At the r2SCAN+U level, As2CaFeO7 (#14) shows an incompressibility of 65 GPa. At the r²SCAN level, MnMoPt6 (#123) shows an incompressibility of 251 GPa. According to r²SCAN, NTi2Y (#65) has an incompressibility of 109 GPa. At the r²SCAN level, F7InLi4 (#216) shows an incompressibility of 59 GPa. According to r²SCAN, delafossite O2PdRh has an incompressibility of 198 GPa. According to r²SCAN, FeIr3 (#187) has an incompressibility of 304 GPa. According to r²SCAN, half-Heusler AsLiZn has an incompressibility of 61 GPa. According to r2SCAN+U, perovskite F3RbV has an incompressibility of 75 GPa. According to GGA-PBEsol, TiV5 (#2) has an incompressibility of 176 GPa. According to r²SCAN, GaGe5Mn6Zr (#187) has an incompressibility of 141 GPa. According to r2SCAN+rVV10, Ge3SiTe4 (Pm-3m) has an incompressibility of 56 GPa. Measurements on SrTe (Fm-3m) find a bulk modulus of 39.5 GPa (powder). According to r2SCAN+rVV10, rock-salt SrTe (Fm-3m) has an incompressibility of 37 GPa. According to GGA-PBEsol, Al3Pt5 (#55) has an incompressibility of 225 GPa. According to r²SCAN, Al2IrO6 (#58) has an incompressibility of 167 GPa. At the r²SCAN level, Nb5V (#12) shows an incompressibility of 161 GPa. According to r²SCAN, Y2FeCo2 (Cmce) has an incompressibility of 87 GPa. According to r²SCAN, MoV3W (#12) has an incompressibility of 232 GPa. As measured, S (orthorhombic, Fddd) has a bulk modulus of 7.7 GPa. According to r2SCAN+D4, S (#60) has an incompressibility of 8 GPa. According to r²SCAN, Cu4InY (#216) has an incompressibility of 116 GPa. According to r²SCAN, B2C6Ca (#191) has an incompressibility of 141 GPa. According to r²SCAN, Co2La2O3Se2 (#139) has an incompressibility of 89 GPa. At the r²SCAN level, As3RbZn4 (#123) shows an incompressibility of 38 GPa. At the r2SCAN+rVV10 level, La4AsTe7 (P-4m2) shows an incompressibility of 61 GPa. At the r2SCAN+rVV10 level, MgCdGe2As4 (I-4) shows an incompressibility of 63 GPa. According to r²SCAN, CaGe (#63) has an incompressibility of 52 GPa. According to r²SCAN, Be17Ta2 (#166) has an incompressibility of 148 GPa. At the r2SCAN+rVV10 level, Sc2(SeO3)2(SeO4) (P21/c) shows an incompressibility of 51 GPa. According to r2SCAN+rVV10, Ca2IN (#166) has an incompressibility of 58 GPa. At the r2SCAN+rVV10 level, KNaTe (#62) shows an incompressibility of 20 GPa. According to r²SCAN, Ba2O8P2Zn (#12) has an incompressibility of 67 GPa. According to r2SCAN+U, CrGeO6Sb (#102) has an incompressibility of 233 GPa. At the GGA-PBEsol level, Fe3Sn2 (R-3m) shows an incompressibility of 119 GPa.